[PBE+D3(BJ)] ordered NbS0.75Se1.25 (#156), +1.5% biaxial strain in the (0001) plane: energy relative to the unstrained cell = 5.502 meV/atom, mean in-plane stress, positive in tension = 3.021 GPa
[PET-OMat-S (machine-learned potential)] SrNaIn2 (#225) (remark: without LO-TO splitting): top optical phonon = 139 cm-1
[MACE-MPA-0 (machine-learned potential)] Fe3Co2Ni (#65): volume = 11.7 Å³/atom
[MACE-MPA-0 (machine-learned potential)] Pb3HfZrRuO9 (#156): volume = 14.2 Å³/atom
[GW (G₀W₀@LDA)] indium phosphide, +1.5% uniaxial strain along [110], other dimensions held: theoretical band gap = 1.03 eV; vs measured: unstrained InP (F-43m): band gap 1.35 eV (300 K)
[PBE] Ba2Co2Al (#5): volume = 25.4 Å³/atom
[PBEsol] 14H-silicon carbide (#156), +0.8% uniaxial strain along [1-100]: energy relative to the unstrained cell = 0.932 meV/atom, uniaxial stress, positive in tension = 3.669 GPa
[LDA] Sn5Si7 (#8), +2% biaxial strain in the (001) plane: theoretical band gap = 0.00 eV
[PBE] NiZnSn8 (C222): density of states within about 0.2 eV of the Fermi level = 0.498 states/eV per atom
[r²SCAN] platinum dibismuthide (#164), started as C2/m: density of states within about 0.2 eV of the Fermi level = 0.586 states/eV per atom
[LDA] ZrSi2O6 (#21), +2.4% biaxial strain in the (001) plane, other dimensions held: theoretical band gap = 4.73 eV
[PBE] W2MoSi6 (#12): energy of formation = -0.39 eV/atom
[PBEsol] Cu6S4SeTe (#156): density of states within about 0.4 eV of the Fermi level = 0.725 states/eV per atom
[PET-OMat-S (machine-learned potential)] ordered Hg0.25Zn0.75S (#156): volume = 21.8 Å³/atom
[AM05] W2MoN3 (P3m1), +1% biaxial strain in the (0001) plane: theoretical band gap = 0.00 eV
[MACE-MPA-0 (machine-learned potential)] wurtzite cadmium oxide (#186): volume = 17.0 Å³/atom; vs measured: CdO (Fm-3m): volume 12.94 Å³/atom (diffraction)